Calculated properties

Formula; Symmetry; Case; Method; Remark; Result; measured
TaTiB4; No. 47; 1 + 1 superlattice; DFT-HSE06; -; average DOS within approximately ±0.4 eV of the Fermi level 0.202 states/eV per atom; -
Ga5AlP4As2; P3m1; +2% uniaxial strain along [11-20]; DFT-PBEsol; -; "ΔE vs. the undeformed cell 2.980 meV/atom; uniaxial stress σ (positive in tension) 2.217 GPa"; -
NaLiAg2Sr2S4; No. 8; -; PET-OMat-S (machine-learned potential); -; average volume per atom 22.7 Å3/atom; -
chalcopyrite BeGeN2; -; +1.6% biaxial strain in the (100) plane; DFT-r2SCAN; -; "ΔE vs. the undeformed cell 4.968 meV/atom; average in-plane stress (tensile positive) 5.522 GPa"; -
Ba2SCl2; No. 164; -; optB88-vdW; -; calculated smallest direct gap 3.597 eV; -
YPd2Zn; No. 225; -; DFT-r2SCAN; -; "average DOS within approximately ±0.2 eV of the Fermi level 0.514 states/eV per atom; average electron speed at the Fermi level 7.218 10⁵ m/s; Drude plasma energy ħω_p averaged over directions 6.683 eV; ρ × λ (directional average) 8.856 10⁻¹⁶ Ω m²"; -
BaSrZnSi; No. 160; -; PET-OMat-S (machine-learned potential); -; "G_VRH 9.80 GPa; E_VRH 26.31 GPa; elastic stiffness c11 69.45 GPa; elastic stiffness c12 12.69 GPa; elastic stiffness c13 11.03 GPa; elastic stiffness c33 46.73 GPa"; -
TiRh2Li; No. 123; -; DFT-r2SCAN; -; "average DOS within approximately ±0.2 eV of the Fermi level 0.399 states/eV per atom; average electron speed at the Fermi level 5.907 10⁵ m/s; Drude plasma energy ħω_p averaged over directions 5.651 eV; free-carrier plasma energy in the ab plane 5.621 eV; c-axis Drude plasma frequency 5.712 eV; ρ × λ (directional average) 10.48 10⁻¹⁶ Ω m²"; -
KRb3Pd2H4; Amm2; -2.4% uniaxial strain along [010]; DFT-r2SCAN; -; average volume per atom 22.6 Å3/atom; -
TaAlIr3; Cmcm; -; optB88-vdW; doubtful: it includes the strain energy of another functional's geometry; formation enthalpy -0.58 eV/atom; -
Pb3SnO6; R-3; -; r²SCAN+rVV10; -; reciprocal of the direction-averaged inverse hole effective mass 1.327 m_e; -
RbOsF6; No. 166; -; RS-DDH; -; calculated bandgap energy 6.42 eV; -
Ga5N4As; No. 119; -; HSE12s; -; average volume per atom 13.1 Å3/atom; -
La2InSi2; No. 71; -; PET-MAD-S 1.6 (machine-learned potential); without LO-TO splitting; highest optical phonon frequency at Γ 317 cm⁻¹; -
LuSi; No. 63; on the lattice of HfSi; HISS; -; calculated bandgap energy 0.00 eV; unstrained LuSi (Cmcm): band gap = 0 eV (metallic, no gap)
TaRh2Al; No. 225; -; MACE-MPA-0 (machine-learned potential); doubtful: the cell is unstable against strain in DFT; "elastic stiffness c11 165.5 GPa; elastic stiffness c12 253.7 GPa; elastic stiffness c44 64.60 GPa"; -
BaCu2HfS4; I222; -; rMS-RPBEl; -; average volume per atom 25.1 Å3/atom; -
CaNi3In2; No. 191; -; DFT-PBEsol; without LO-TO splitting; highest optical phonon frequency at Γ 268 cm⁻¹; -
Ca2ScAg3; No. 123; -; PET-OMat-S (machine-learned potential); -; "elastic stiffness c44 21.62 GPa; VRH Poisson's ratio 0.322; polycrystalline longitudinal elastic wave velocity vl 3.669 km/s; shear sound speed (polycrystalline) 1.879 km/s; ΘD (elastic) 217.8 K"; -
Zn3Al; No. 166; -; DFT-HSE06; -; formation enthalpy 0.03 eV/atom; -
orthorhombic LaTaO4; -; +2% uniaxial strain along [010], other dimensions held; DFT-r2SCAN; without LO-TO splitting; highest optical phonon frequency at Γ 826 cm⁻¹; unstrained LaTaO4 (P21/c): highest zone-centre phonon = 832 cm⁻¹ (polycrystal, 97.5% dense, infrared reflectivity fit)
Cd2TeO; No. 115; -; DFT-HSE06; doubtful: it includes the strain energy of another functional's geometry; energy of mixing ΔE_mix (reference states: CdTe and CdO, both in space group F-43m) 192.6 meV/atom; -
PbTiF6; Fm-3m; -1.5% uniaxial strain along [001]; DFT-PBEsol; -; calculated smallest direct gap 3.796 eV; -
Ba4SiGeS4Se4; No. 6; +0.75% uniaxial strain along [010]; DD-RSH-CAM; -; calculated smallest direct gap 3.903 eV; -